wurtzite GaP (#186)
functional: DFT-LDA
calculated smallest valence-to-conduction band gap at the same k-point: 1.258 eV
measured: GaP (wurtzite, P63mc): band gap = 2.13 eV (nanostructure, 4 K)

Sr2TiSnO6 (Fm-3m)
functional: revTPSS
calculated smallest valence-to-conduction band gap at the same k-point: 3.321 eV